Calculated properties

HSE predicts that a neutral missing O atom (v_{O}) in triclinic FrSbO3 (P-1) (30 atoms/cell) has a calculated largest energy gap near the Fermi level of 2.387 eV and a calculated energy gap between occupied and unoccupied states of 2.387 eV.

HSE gives substitutional Pb on the Al site (Pb_{Al}) (site 4 of 6) in rhombohedral ordered Ga0.25Al0.75As (R3m) (on 1 of 18 sublattice sites) (remark: doubtful) a calculated largest energy gap near the Fermi level of 0.755 eV and a M_tot per cell of 1 μB. In the lab, undoped Ga0.25Al0.75As (alloy, F-43m) shows a band gap of 2.0 eV (300 K, indirect, Schottky barrier photoresponse).

HSEsol gives MgCd2ZnSe4 (Pm) a calculated largest energy gap near the Fermi level of 1.972 eV and a calculated energy gap between occupied and unoccupied states of 1.972 eV.

r²SCAN predicts that a neutral Zn-on-Mg antisite defect (Zn_{Mg}) (site 2 of 2) in rhombohedral Mg2Cd2Zn3O7 (R3m) (42 atoms/cell) has a calculated largest energy gap near the Fermi level of 0.696 eV and a calculated energy gap between occupied and unoccupied states of 0.696 eV.

GGA-PBEsol gives Tc substituting for Ru (site 1 of 3) in Ru2Ge3 (P-4c2) (1 in 16) a calculated largest energy gap near the Fermi level of 0.300 eV and a calculated energy gap between occupied and unoccupied states of 0.000 eV. When undoped Ru2Ge3 (tetragonal (high-temperature), P-4c2) is measured, the band gap is 0.34 eV (high-temperature phase, from resistivity, resistivity vs temperature).

HSE predicts that a neutral Sb-on-As antisite defect (Sb_{As}) (site 1 of 2) in monoclinic ordered In0.5Al0.5As0.375Sb0.625 (Cm) (32 atoms/cell) has a calculated largest energy gap near the Fermi level of 0.963 eV and a calculated energy gap between occupied and unoccupied states of 0.963 eV.

HSE gives substitutional Nb on the Hf site (Nb_{Hf}) in rhombohedral MnHfF6 (R-3) (on 1 of 4 sublattice sites) (remark: doubtful) a calculated largest energy gap near the Fermi level of 2.334 eV.

TASK predicts that a neutral Cd-on-Hg antisite in Cd5HgS3Se3 (P3m1) (48-atom cell) has a calculated largest energy gap near the Fermi level of 1.512 eV and a calculated energy gap between occupied and unoccupied states of 1.512 eV.

r²SCAN predicts that a neutral Na vacancy (site 2 of 2) in KNa2BiBr6 (R3) (30-atom cell) has a calculated largest energy gap near the Fermi level of 3.889 eV and a calculated energy gap between occupied and unoccupied states of 0.000 eV.

HISS gives V substituting for Hf in a sheet of Hf3S4Se2 (1 in 12) (remark: doubtful: the cell isn't fully relaxed) a calculated largest energy gap near the Fermi level of 1.544 eV, a calculated energy gap between occupied and unoccupied states of 1.544 eV, a M_tot per cell of 1 μB and a largest atomic spin magnetic moment of 1.091 μB.

GW (G₀W₀@r2SCAN) gives Ge substituting for C in LiScC2O6 (R-3) (1 in 8) a calculated largest energy gap near the Fermi level of 6.479 eV and a calculated energy gap between occupied and unoccupied states of 6.479 eV.

mBEEF predicts that orthorhombic Y3O4Cl (Cmcm) has a calculated largest energy gap near the Fermi level of 5.196 eV and a calculated energy gap between occupied and unoccupied states of 5.196 eV.

PBEsol+U predicts that substitutional S on the F site (S_{F}) in cubic LaCrF6 (Fm-3m) (on 1 of 24 sublattice sites) (remark: doubtful) has a calculated largest energy gap near the Fermi level of 2.086 eV and a calculated energy gap between occupied and unoccupied states of 0.425 eV.

HSE predicts that orthorhombic ordered Cd0.125Zn0.875Se0.25Te0.75 (Pmm2) has a calculated largest energy gap near the Fermi level of 1.889 eV and a calculated energy gap between occupied and unoccupied states of 1.889 eV.

HSE gives Ba4Zr3O10 (I4/mmm) a calculated largest energy gap near the Fermi level of 4.680 eV and a calculated energy gap between occupied and unoccupied states of 4.680 eV.

RS-DDH predicts that substitutional Bi on the Ti site (Bi_{Ti}) in monoclinic K2HTiF7 (P21/m) (on 1 of 4 sublattice sites) (remark: doubtful) has a calculated largest energy gap near the Fermi level of 4.260 eV.

HSE predicts that triclinic In2Al4As3Sb3 (P1) has a calculated largest energy gap near the Fermi level of 1.035 eV and a calculated energy gap between occupied and unoccupied states of 1.035 eV.

GGA-PBEsol gives substitutional Ge on the Si site (Ge_{Si}) (site 1 of 3) in orthorhombic TiSi6C7 (Imm2) (3.33% Ge-doped) (remark: doubtful: the cell isn't fully relaxed) a calculated largest energy gap near the Fermi level of 1.122 eV and a calculated energy gap between occupied and unoccupied states of 1.122 eV.

r²SCAN predicts that a neutral H interstitial in K2IrF6 (P-3m1) (27-atom cell) has a calculated largest energy gap near the Fermi level of 2.401 eV and a calculated energy gap between occupied and unoccupied states of 0.000 eV.

HISS predicts that a neutral missing O atom (v_{O}) (site 3 of 4) in monoclinic LiFeSiO4 (Pc) (28 atoms/cell) (remark: doubtful) has a calculated largest energy gap near the Fermi level of 2.347 eV.

DD-RSH-CAM gives a neutral Li interstitial in KTaO3 (C2/m) (30-atom cell) a calculated largest energy gap near the Fermi level of 4.689 eV, a calculated energy gap between occupied and unoccupied states of 2.972 eV and a M_tot per cell of 1 μB. In the lab, undoped KTaO3 (perovskite, Pm-3m) shows a band gap of 3.5 eV.

vdW-DF-cx predicts that substitutional Rh on the Te site (Rh_{Te}) in rhombohedral TeO3 (R-3c) (on 1 of 8 sublattice sites) (remark: doubtful) has a calculated largest energy gap near the Fermi level of 0.454 eV. Measurements on undoped TeO3 (VF3-type rhombohedral (phase I, beta-TeO3), R-3c) find a band gap of 3.25 eV (powder).

HSE predicts that a neutral missing O atom (v_{O}) (site 3 of 5) in monoclinic Pb2Ti4O9F2 (C2/m) (34 atoms/cell) has a calculated largest energy gap near the Fermi level of 3.079 eV and a calculated energy gap between occupied and unoccupied states of 0.378 eV. As measured, undoped Pb2Ti4O9F2 (C2/m) has an optical gap of 3.0 eV (at an unstated temperature, by diffuse reflectance spectroscopy).

HSE gives substitutional Mg on the Hf site (Mg_{Hf}) in 1T-HfS2 (on 1 of 9 sublattice sites) a calculated largest energy gap near the Fermi level of 1.717 eV and a calculated energy gap between occupied and unoccupied states of 0.000 eV. In experiments on undoped HfS2 (P-3m1), the band gap is 2.0 eV (indirect).

AM05 gives alpha-PbO2-type SnO2 a calculated largest energy gap near the Fermi level of 1.355 eV and a calculated energy gap between occupied and unoccupied states of 1.355 eV. When SnO2 (Pbcn) is measured, the band gap is 3.74 eV (film, optical transmission).

evGW0@r2SCAN predicts that Nb substituting for Mn in MnCl2Br2 (P-1) (1 in 6) has a calculated largest energy gap near the Fermi level of 2.050 eV and a calculated energy gap between occupied and unoccupied states of 2.050 eV.

OFR2 gives CoAsO4 (Imma) a calculated largest energy gap near the Fermi level of 1.472 eV and a calculated energy gap between occupied and unoccupied states of 1.472 eV.

GAM gives substitutional N on the O site (N_{O}) (4-fold site) in clinopyroxene NaMnGe2O6 (4.17% N-doped) (remark: doubtful) a calculated largest energy gap near the Fermi level of 0.417 eV.

DD-r2SCANH predicts that monoclinic ordered Sc0.5Al0.5N (Pm) has a calculated largest energy gap near the Fermi level of 4.937 eV and a calculated energy gap between occupied and unoccupied states of 4.937 eV.

DFT-LDA predicts that Pb substituting for Ga in ScAg2GaS4 (I-4) (1 in 5) has a calculated largest energy gap near the Fermi level of 1.158 eV and a calculated energy gap between occupied and unoccupied states of 0.000 eV.

GW (G₀W₀@r2SCAN) predicts that substitutional Br on the Cl site (Br_{Cl}) in tetragonal TlCdF2Cl (P4mm) (25% Br-doped) has a calculated largest energy gap near the Fermi level of 4.462 eV and a calculated energy gap between occupied and unoccupied states of 4.462 eV.

r2SCAN+rVV10 predicts that rhombohedral GeAs2Te4 (R-3m) has a calculated largest energy gap near the Fermi level of 0.333 eV and a calculated energy gap between occupied and unoccupied states of 0.333 eV.